HSE06@PBE run on RbGeCl3 in P2_1/m finished: calculated band gap = 4.53 eV [measured: optical gap = 3.9 eV (powder, UV-visible absorption edge)]
PBEsol run on CdZn2S2Se in I-4m2, (100) surface, 9.9 Å film finished: calculated band gap = 1.71 eV